Formula & Space group & System & Theory & Remark & Result & experiment \\
\hline
Si4 Ta1 Zr1 & F222 & +2% strain applied along the [001] axis & DFT (PBE) & - & V/N 15.7 A^3/atom & - \\
Al1 O6 Sc2 Y1 & P-6m2 & - & SevenNet-0 (machine-learned potential) & - & elastic stiffness constant C44 60.31 GPa; polycrystalline Poisson's ratio ν (Hill average) 0.345; longitudinal wave speed c_L in a polycrystal 7.453 km/s; isotropic aggregate V_S 3.627 km/s; Θ_D (elastic) 522.1 K & - \\
CuZr & Cm & +1.2% biaxial strain in the (100) plane & MACE-MPA-0 (machine-learned potential) & - & V/N 17.9 A^3/atom & - \\
Lu2 Mg1 O4 & I4/mmm & - & MACE-MPA-0+D3(BJ) (machine-learned potential) & - & E_form -3.34 eV/atom & - \\
RbAlSiO4 & P63 & - & DFT (LDA) & - & calculated minimum direct band gap 4.335 eV & - \\
silicon carbide & Amm2 & under biaxial strain of +1% in the (001) plane & HSE06@PBE & - & calculated band gap E_g 1.09 eV & unstrained SiC (hexagonal, P63mc): band gap = 3.0 eV (293 K) \\
cubic perovskite lanthanum ferrite & - & under an applied pressure of 2.5 GPa & PW91 & doubtful & largest single-site spin moment (m_max) 2.570 μ_B & LaFeO3 (orthorhombic perovskite, Pnma) at ambient pressure: ordered moment = 3.9 μB (for Fe) \\
ordered TiSi₀.₆₂₅Ge₀.₃₇₅ & Pm & under biaxial strain of +1% in the (001) plane & MACE-MPA-0 (machine-learned potential) & - & V/N 15.2 A^3/atom & - \\
ordered KSn₀.₅Ge₀.₅Cl₃ & P4/mmm & under an applied pressure of 2 GPa & HSE06+D3(BJ) & - & calculated band gap E_g 0.00 eV & - \\
Gd1 Y1 & R-3m & constrained to the LaY lattice & DFT (r2SCAN) & - & calculated band gap E_g 0.00 eV & - \\
ordered W₀.₅Mo₀.₅S₀.₅Te₁.₅ & P3m1 & - & rev-vdW-DF2 & doubtful: the gap is so narrow that the bands may be inverted & electron effective mass m* 0.81 m_e & - \\
Pt6AgIn & P4/mmm & +2% biaxial strain in the (110) plane & MACE-MPA-0 (machine-learned potential) & - & E_strained − E_unstrained 10.22 meV atom⁻¹; ⟨σ_∥⟩ (tension positive) 5.054 GPa & - \\
Al7 Ir3 Mo1 W1 & P312 & - & MACE-MPA-0 (machine-learned potential) & - & E_form -0.39 eV/atom & - \\
ordered In₀.₅Ga₀.₅S₀.₅Se₀.₅ & P3m1 & under biaxial strain of +2.4% in the (0001) plane & PBE0@PBE & - & calculated minimum direct band gap 1.340 eV & - \\
ordered Na₀.₂₅Li₁.₇₅O & Cm & - & SevenNet-l3i5+D3(BJ) (machine-learned potential) & without LO-TO splitting & top zone-centre optical mode 646 cm-1 & - \\
Ge2 N2 O1 & Cmc2₁ & - & DFT (PBE) & - & hole eff. mass (directional harmonic avg.) 1.549 m_e & - \\
Fe3 Mn1 & R-3m & under biaxial strain of +0.5% in the (11-20) plane & PET-OMat-S (machine-learned potential) & - & E_strained − E_unstrained 0.608 meV atom⁻¹; ⟨σ_∥⟩ (tension positive) 1.646 GPa & - \\
Ge3Si2C3 & Pm & - & GFN1-xTB (tight binding) & - & V/N 14.8 A^3/atom & - \\
Bi1 Cd1 Fe1 Sr1 & I4/mmm & - & DFT (PBEsol) & - & V/N 25.8 A^3/atom & - \\
HfNbCSi & R3m & on the lattice of TiNbCSi & DFT (PBEsol) & - & density of states N(E) averaged over approximately E_F ± 0.2 eV 0.533 states/eV per atom; mean carrier speed at the Fermi energy 4.450 10⁵ m/s & - \\
VW3 & Cmmm & - & DFT (PBEsol) & - & theoretical density 16.60 g/cm³; nearest-neighbor distance averaged over all atoms 2.650 Å; unit-cell parameter a 3.113 Å; b 4.438 Å; cell parameter along the c axis 8.723 Å; average distance from the W site to its first coordination shell 2.839 Å & - \\
LaAgOS & P3m1 & +1.6% biaxial strain in the (0001) plane, other dimensions held & DFT (PBE) & without LO-TO splitting & top zone-centre optical mode 252 cm-1 & - \\
antiperovskite Fe₃PdN & - & - & DFT (r2SCAN) & - & V/N 11.4 A^3/atom & - \\
ordered Hg₀.₅Zn₀.₅S & P3m1 & - & DFT (PBE) & without LO-TO splitting & top zone-centre optical mode 307 cm-1 & - \\
Hg1 Pb1 Se1 Te1 & R3m & - & PBE+D3(BJ) & - & lowest zone-center optical phonon frequency (negative if imaginary) 13.17 cm-1 & - \\
C3 Si3 Sn1 Ta1 & P3m1 & - & DFT (PBEsol) & - & V/N 13.7 A^3/atom & - \\
Ge2 Sc2 Te5 & P-3m1 & - & GLLB-SC & - & electron effective mass m* 0.49 m_e & - \\
Co12 Ta1 Ti3 & R-3m & - & DFT (LDA) & - & E_form -0.32 eV/atom & - \\
Bi3 La4 Sb1 & Pm-3m & - & AM05 & doubtful & G_Hill 18.54 GPa; Young's modulus (Voigt–Reuss–Hill average) 49.72 GPa; elastic stiffness constant C11 116.3 GPa; elastic stiffness constant C12 19.95 GPa; elastic stiffness constant C44 8.52 GPa; polycrystalline Poisson's ratio ν (Hill average) 0.341 & - \\
potassium metaantimonate & Pm-3m & under an applied pressure of 2 GPa & RPBE & - & total DOS at the Fermi energy 0.095 states/eV per atom & - \\
N5 Nb2 Ta2 V1 & C2/m & - & DFT (PBEsol) & - & E_form -1.16 eV/atom & - \\
ordered OsIn₀.₅Ga₀.₅Zn₂ & R-3m & - & PET-MAD-S 1.6 (machine-learned potential) & - & lowest zone-center optical phonon frequency (negative if imaginary) 41.99 cm-1 & - \\